DFT results

Experimentally, SiC (3C, F-43m) has a hole mobility of 0.005 m²/(V s), or 50 cm²/(V s) (300 K, undoped). Experimentally, unstrained SiC (F-43m) has an electron mobility of 800 cm²/(V s) (295 K, Hall mobility). When 3C-silicon carbide in F4̄3m (ε_[110] = -2.4%, uniaxial) is calculated with PBEsol on HSE06 bands with spin–orbit coupling, the electron mobility at 300 K (mean over directions) is 2368 cm²/(V s), the electron mobility at 300 K (along the stress) is 2024 cm²/(V s), the electron mobility at 300 K (across the stress, on average) is 2540 cm²/(V s), the hole mobility at 300 K (mean over directions) is 380.8 cm²/(V s), the hole mobility at 300 K (along the stress) is 800.2 cm²/(V s) and the hole mobility at 300 K (across the stress, on average) is 171.1 cm²/(V s). When WVCN in P3m1 is calculated with DFT-r2SCAN (remark: doubtful), the phonon-limited resistivity at 300 K is 25.8 μΩ cm. When perovskite KMgF3 in Pm-3m is calculated with HSE06@PBE, the theoretical band gap is 9.51 eV. As measured, Zn (P63/mmc) at ambient pressure has a volume of 15.21 Å³/atom (diffraction). When hcp zinc (at p = 20 GPa) is calculated with BLYP, the volume is 13.2 Å³ per atom.